DFT results

## Al₃As₂CuSe₂ in P4̄m2
GGA-PBEsol results
average volume per atom: 22.1 Å³ per atom

## La4SiGeS2 in I-4m2
r²SCAN results
average volume per atom: 28.3 Å³ per atom

## AlIrMo₃Nb₃ in R3
GGA-PBEsol results
average volume per atom: 15.9 Å³ per atom

## ordered KMgP₀.₅Sb₀.₅ in P4mm
GGA-PBEsol results
average volume per atom: 27.6 Å³ per atom

## PdTa in P4/nmm, -3% biaxial strain in the (001) plane
r²SCAN+rVV10 results
average volume per atom: 16.0 Å³ per atom

## PdPt₂Sc in P4/mmm
PET-OMat-S (machine-learned potential) results
average volume per atom: 16.1 Å³ per atom

## delta-NOTa, +0.75% biaxial strain in the (001) plane
PET-OMAD-S (machine-learned potential) results
average volume per atom: 13.0 Å³ per atom
measured: unstrained NOTa (P21/c): volume 10.76 Å³/atom (diffraction)

## RhSn₂ in Fm3̄m, -2% biaxial strain in the (001) plane
r²SCAN results
average volume per atom: 20.9 Å³ per atom
measured: unstrained RhSn2 (I4/mcm): volume 19.37 Å³/atom (diffraction)